compound, space group, measured, method, remark, result
C49 TiSi2, -, -, RPBE, not checked against measurements, electron-phonon coupling constant λ 0.183; transport electron-phonon coupling constant λ_tr (along a) 0.176; transport electron-phonon coupling constant λ_tr (along b) 0.185; transport electron-phonon coupling constant λ_tr (along c) 0.177; logarithmic average phonon energy ω_log 30.5 meV
CaCu5 intermetallic, P6/mmm, -, RPBE, not checked against measurements, electron-phonon coupling constant λ 0.208; transport electron-phonon coupling constant λ_tr (along a) 0.194; transport electron-phonon coupling constant λ_tr (along c) 0.204; logarithmic average phonon energy ω_log 14.0 meV
ZrNi2Al5 intermetallic, I4/mmm, -, RPBE, not checked against measurements, electron-phonon coupling constant λ 0.206; transport electron-phonon coupling constant λ_tr (along a) 0.238; transport electron-phonon coupling constant λ_tr (along c) 0.198; logarithmic average phonon energy ω_log 21.8 meV
NaCl-type SnP, -, -, RPBE, not checked against measurements, electron-phonon coupling constant λ 0.600; transport electron-phonon coupling constant λ_tr 0.692; logarithmic average phonon energy ω_log 17.8 meV
half-Heusler MgAuSn, F-43m, -, RPBE, not checked against measurements, electron-phonon coupling constant λ 0.340; transport electron-phonon coupling constant λ_tr 0.315; logarithmic average phonon energy ω_log 10.7 meV
ScRu3C, Pm-3m, -, r2SCAN, not checked against measurements, electron-phonon coupling constant λ 0.207; transport electron-phonon coupling constant λ_tr 0.232; logarithmic average phonon energy ω_log 22.3 meV
V3B4 (vanadium boride), Immm, -, PBEsol, not checked against measurements, electron-phonon coupling constant λ 0.258; transport electron-phonon coupling constant λ_tr (along a) 0.258; transport electron-phonon coupling constant λ_tr (along b) 0.269; transport electron-phonon coupling constant λ_tr (along c) 0.276; logarithmic average phonon energy ω_log 43.5 meV
B20 CoSi, P213, -, RPBE, not checked against measurements, electron-phonon coupling constant λ 0.100; transport electron-phonon coupling constant λ_tr 0.0946; logarithmic average phonon energy ω_log 28.6 meV
CaPd2P2, I4/mmm, "electron–phonon coupling constant 0.46 (single crystal, by McMillan's formula)", PBEsol, not checked against measurements, electron-phonon coupling constant λ 0.419; transport electron-phonon coupling constant λ_tr (along a) 0.525; transport electron-phonon coupling constant λ_tr (along c) 0.361; logarithmic average phonon energy ω_log 15.6 meV
CuAuSn intermetallic, I4/mmm, -, r2SCAN, not checked against measurements, electron-phonon coupling constant λ 0.467; transport electron-phonon coupling constant λ_tr (along a) 0.505; transport electron-phonon coupling constant λ_tr (along c) 0.446; logarithmic average phonon energy ω_log 7.46 meV
IrO2 (iridium oxide), P42/mnm, -, RPBE, not checked against measurements, electron-phonon coupling constant λ 0.161; transport electron-phonon coupling constant λ_tr (along a) 0.175; transport electron-phonon coupling constant λ_tr (along c) 0.164; logarithmic average phonon energy ω_log 45.3 meV
LiIrIn2 intermetallic, Fm-3m, -, r2SCAN+SOC, not checked against measurements, electron-phonon coupling constant λ 0.419; transport electron-phonon coupling constant λ_tr 0.405; logarithmic average phonon energy ω_log 10.0 meV
Al6Re, Cmcm, -, r2SCAN+SOC, not checked against measurements, electron-phonon coupling constant λ 0.450; transport electron-phonon coupling constant λ_tr (along a) 0.435; transport electron-phonon coupling constant λ_tr (along b) 0.451; transport electron-phonon coupling constant λ_tr (along c) 0.505; logarithmic average phonon energy ω_log 19.6 meV
Pd5AgP (palladium silver phosphide), P4/mmm, -, PBEsol, not checked against measurements, electron-phonon coupling constant λ 0.204; transport electron-phonon coupling constant λ_tr (along a) 0.208; transport electron-phonon coupling constant λ_tr (along c) 0.218; logarithmic average phonon energy ω_log 14.9 meV
Y2Rh3Ge (yttrium rhodium germanide), R-3m, -, r2SCAN+SOC, not checked against measurements, electron-phonon coupling constant λ 0.465; transport electron-phonon coupling constant λ_tr (along a) 0.442; transport electron-phonon coupling constant λ_tr (along c) 0.479; logarithmic average phonon energy ω_log 13.4 meV
NiAs-type CuSn, P63/mmc, -, r2SCAN+SOC, not checked against measurements, electron-phonon coupling constant λ 0.352; transport electron-phonon coupling constant λ_tr (along a) 0.354; transport electron-phonon coupling constant λ_tr (along c) 0.378; logarithmic average phonon energy ω_log 11.0 meV